| Formula | Space group | System | Theory | Remark | Result | lab value |
|---|---|---|---|---|---|---|
| MoSnSe4 | #12 | - | r²SCAN+rVV10 | - | electronic density of states near the Fermi level (within about 0.2 eV) 0.547 states/eV per atom | - |
| TiHfSiGe | #11 | biaxial ε_∥ = +2.4%, (001) plane | r2SCAN | - | electronic density of states near the Fermi level (within about 0.2 eV) 0.371 states/eV per atom; strain energy E_s 14.41 meV atom⁻¹; average in-plane stress (tensile positive) 5.719 GPa | - |
| Zr4SiN5 | R-3m | at 2 GPa | r2SCAN | - | cell length a 3.098 Å; unit-cell parameter c 40.30 Å; density ρ 6.888 g/cm^3; mean nearest-neighbour distance 2.175 Å; min. N–1NN distance 2.038 Å; longest N–neighbour distance in the first coordination sphere 2.265 Å | - |
| CdZn7S5Se3 | P3m1 | - | r2SCAN | - | m_e* 0.17 m_e | - |
| chromium sulfide chloride (CrSCl) | #156 | pressurized to 2 GPa | LDA | - | magnetic moment per atom 1.00 μB/atom | - |
| rock-salt yttrium monotelluride | - | - | r2SCAN | without LO-TO splitting | highest phonon wavenumber at q = 0 (without LO–TO splitting) 169 cm⁻¹ | - |
| V2Pt2S6TeSe | Cm | - | PBEsol | - | electronic density of states near the Fermi level (within about 0.4 eV) 0.381 states/eV per atom; DOS spin polarization near E_F 31.23 %; largest local spin magnetic moment μ_spin 0.962 Bohr magnetons | - |
| ZnAu2Ti | #123 | lattice fixed to that of TiAu2Al | r2SCAN | - | mean nearest-neighbour distance 2.762 Å; average of the 12 shortest interatomic distances from the Zn site 2.850 Å | - |
| Ag2LiPS4 | #121 | - | PBEsol | - | calculated bandgap 1.64 eV | - |
| Al3ZnNiPtZr3 | #174 | - | mBEEF | - | ΔH_f -0.83 eV per atom | - |
| Ta5Ga3 | I4/mcm | - | r2SCAN | - | cell length a 10.21 Å; unit-cell parameter c 5.096 Å; density ρ 13.92 g/cm^3; mean nearest-neighbour distance 2.667 Å; min. Ga–1NN distance 2.548 Å; longest Ga–neighbour distance in the first coordination sphere 2.944 Å | a = 10.22, c = 5.112 Å (single crystal, 293 K, single-crystal X-ray diffraction) |
| Mo2AgLuO8 | #164 | pressurized to 20 GPa | HSE06+BSE | doubtful | binding energy E_b of the lowest-energy direct exciton 0.882 eV; optical gap (lowest bright exciton) 3.343 eV; n at 589 nm including e–h interaction 2.172 | - |
| MoY2Ca3O9 | #164 | - | revTPSS | doubtful | m_e* 0.80 m_e | - |
| Zn2NiSc3 | #164 | pressurized to 9 GPa | r2SCAN | - | electronic density of states near the Fermi level (within about 0.2 eV) 0.608 states/eV per atom | - |
| fcc rhodium metal | - | ε_biax = +2% in the (110) plane, all other strains zero | r2SCAN | - | electronic density of states near the Fermi level (within about 0.2 eV) 1.360 states/eV per atom; Fermi-surface average of v_F 5.917 10⁵ m/s; strain energy E_s 22.31 meV atom⁻¹; average in-plane stress (tensile positive) 12.17 GPa | - |
| Au5Co | Cmmm | on the lattice of Ir5Co | PBEsol | - | electronic density of states near the Fermi level (within about 0.2 eV) 0.832 states/eV per atom; DOS spin polarization near E_F -64.18 %; largest local spin magnetic moment μ_spin 1.248 Bohr magnetons | - |
| BaSrScFeO6 | F-43m | - | HSE06 | not the ground state; doubtful | m_e* 0.62 m_e | - |
| In5Co4Fe | #123 | under uniaxial strain of +0.8% in the [110] direction | PBEsol | - | average transverse strain -0.266 % | - |
| Al2Au5Ca2 | #123 | - | MS2 | doubtful | electronic density of states near the Fermi level (within about 0.2 eV) 0.420 states/eV per atom | - |
| PbTi2SnO6 | Fm-3m | - | PBEsol | - | V/N 12.0 A^3/atom | - |
| ZnPbSSe | #186 | - | WC | - | calculated E_g^dir 0.931 eV | - |
| Ti2Sb2TeSe | Imm2 | - | HSE06 | - | calculated bandgap 0.00 eV | - |
| Pt2YGe2 | #129 | - | WC | - | electronic density of states near the Fermi level (within about 0.2 eV) 0.549 states/eV per atom | - |
| GaLiK2F6 | #225 | - | PET-MAD-S 1.6 (machine-learned potential) | - | speed of sound (longitudinal, polycrystalline) 5.173 km s⁻¹; polycrystalline transverse sound velocity 2.924 km s⁻¹; Debye temperature (elastic) 417.7 K | - |